Computed values

## CdSb-type zinc monoarsenide, under uniaxial strain of -0.8% in the [010] direction
DFT-PBEsol results
remark: without LO-TO splitting
maximum zone-center phonon frequency (no LO-TO splitting): 253 cm-1

## Al4NP2As (R3m, No. 160)
DFT-PBEsol results
remark: without LO-TO splitting
maximum zone-center phonon frequency (no LO-TO splitting): 676 cm-1

## ordered In0.2Al0.8P (R3m, No. 160), at 4.5 GPa
DFT-PBEsol results
remark: without LO-TO splitting
maximum zone-center phonon frequency (no LO-TO splitting): 490 cm-1

## ScPd2Zn3 (P4mm, No. 99)
DFT-PBEsol results
remark: without LO-TO splitting
maximum zone-center phonon frequency (no LO-TO splitting): 239 cm-1

## MgPtAgIn (F-43m, No. 216), same cell size and shape as MgPtCuIn
hybrid DFT (HSE06) results
remark: without LO-TO splitting
maximum zone-center phonon frequency (no LO-TO splitting): 266 cm-1

## ZrPt3S8 (P-3m1)
PET-OMat-S+D3(BJ) (machine-learned potential) results
remark: without LO-TO splitting
maximum zone-center phonon frequency (no LO-TO splitting): 347 cm-1

## NaAlS2 (R-3m, No. 166)
vdW-DF2 results
remark: without LO-TO splitting
maximum zone-center phonon frequency (no LO-TO splitting): 401 cm-1

## Cu2ZnGeS2Se2 (Fmm2, No. 42)
DFT-PBEsol results
remark: without LO-TO splitting
maximum zone-center phonon frequency (no LO-TO splitting): 331 cm-1

## AlInSbBi (Pmm2, No. 25), biaxial ε∥ = -2.4%, (010) plane
vdW-DF2 results
remark: without LO-TO splitting
maximum zone-center phonon frequency (no LO-TO splitting): 267 cm-1

## MnCo5Ni2 (I4/mmm, No. 139)
MACE-MPA-0 (machine-learned potential) results
remark: without LO-TO splitting
maximum zone-center phonon frequency (no LO-TO splitting): 257 cm-1

## CdSe (P21/m), at 1.5 GPa
DFT (r2SCAN) results
remark: without LO-TO splitting
maximum zone-center phonon frequency (no LO-TO splitting): 236 cm-1

## NiAs-type PtSn (P63/mmc), +1.6% biaxial strain in the (11-20) plane
DFT (r2SCAN) results
remark: without LO-TO splitting
maximum zone-center phonon frequency (no LO-TO splitting): 172 cm-1

## V3GaO6 (R3, No. 146), same cell size and shape as ScV3O6
DFT-PBEsol results
remark: without LO-TO splitting
maximum zone-center phonon frequency (no LO-TO splitting): 564 cm-1

## ordered Sc0.5In0.5N (R3m, No. 160), -1.5% (0001) biaxial strain, out-of-plane dimension fixed
DFT (r2SCAN) results
remark: without LO-TO splitting
maximum zone-center phonon frequency (no LO-TO splitting): 616 cm-1

## GeInF5 (C2/c, No. 15), same cell size and shape as GeBiF5
DFT-PBEsol results
remark: without LO-TO splitting
maximum zone-center phonon frequency (no LO-TO splitting): 485 cm-1

## CdGa2Se4 (cadmium gallium selenide) (P-42m, No. 111), same cell size and shape as ZnGa2Se4
HISS results
remark: without LO-TO splitting
maximum zone-center phonon frequency (no LO-TO splitting): 288 cm-1
lab value: unstrained CdGa2Se4 (I-4): highest zone-centre phonon = 257 cm⁻¹ (single crystal, room-temperature Raman)

## ordered LiMgIn0.5Ga0.5O3 (C2, No. 5)
hybrid DFT (HSE06) results
remark: without LO-TO splitting
maximum zone-center phonon frequency (no LO-TO splitting): 626 cm-1

## CdLa3O (Pm-3m, No. 221), uniaxially strained by +2% along [110], zero transverse strain
DFT (r2SCAN) results
remark: without LO-TO splitting
maximum zone-center phonon frequency (no LO-TO splitting): 330 cm-1

## NaBaAgVSe4 (I-4, No. 82)
DFT-PBEsol results
remark: without LO-TO splitting
maximum zone-center phonon frequency (no LO-TO splitting): 324 cm-1

## CsTlK2I4 (P2/m, No. 10)
hybrid DFT (HSE06) results
remark: without LO-TO splitting
maximum zone-center phonon frequency (no LO-TO splitting): 109 cm-1

## MoPt2-type WPt2, under uniaxial strain of -1.5% in the [100] direction
EAM (force field) results
remark: without LO-TO splitting
maximum zone-center phonon frequency (no LO-TO splitting): 135 cm-1

## Hf2Sn (Cmmm, No. 65), biaxial ε∥ = +1%, (100) plane
DFT-PBEsol results
remark: without LO-TO splitting
maximum zone-center phonon frequency (no LO-TO splitting): 175 cm-1

## MgHfF6 (R-3, No. 148), same cell size and shape as MgTiF6
DFT (r2SCAN) results
remark: without LO-TO splitting
maximum zone-center phonon frequency (no LO-TO splitting): 654 cm-1

## BaPt3Cu2 (P6/mmm, No. 191)
DFT (LDA) results
remark: without LO-TO splitting
maximum zone-center phonon frequency (no LO-TO splitting): 261 cm-1